crystal; space group; system; functional; Debye temperature (elastic) [K]; experiment
Ga2Al2As3Bi; #42; -; PBEsol; 293.6; -
Mg2PtPd; P4/mmm; -; HSE06; 329.6; -
Hf2MnAu; #123; -; PBEsol; 234.9; -
Ba2CuZn; #160; -; PBEsol; 117.6; -
SrSi2; #62; -; PET-OMAD-S (machine-learned potential); 297.5; SrSi2 (P4332): Debye temperature 380 K (polycrystal, from elastic constants, quoted from Hashimoto et al.)
NaHHfF6; P1; -; PBEsol; 209.9; -
Sn2Ge3C; #44; -; r2SCAN; 326.2; -
Y2RuAl; #123; -; HSE06; 350.0; -
alpha-MgSO4; -; at 5 GPa; r2SCAN; 693.9; -
La2PtAu; #166; -; PBEsol; 160.8; -
TiAuAl; #187; -; HSE06; 357.6; -
ordered Sr0.5Ca0.5Cd; #225; -; PBEsol; 201.1; -
MgZnTl2F6; Fm-3m; -; PET-MAD-S 1.6 (machine-learned potential); 308.7; -
NbPdSi; #62; -; PBEsol; 445.5; -
TiSiTa2C4; #10; -; PBEsol; 643.9; -
Mg6ZnO7; #166; -; PBEsol; 822.1; -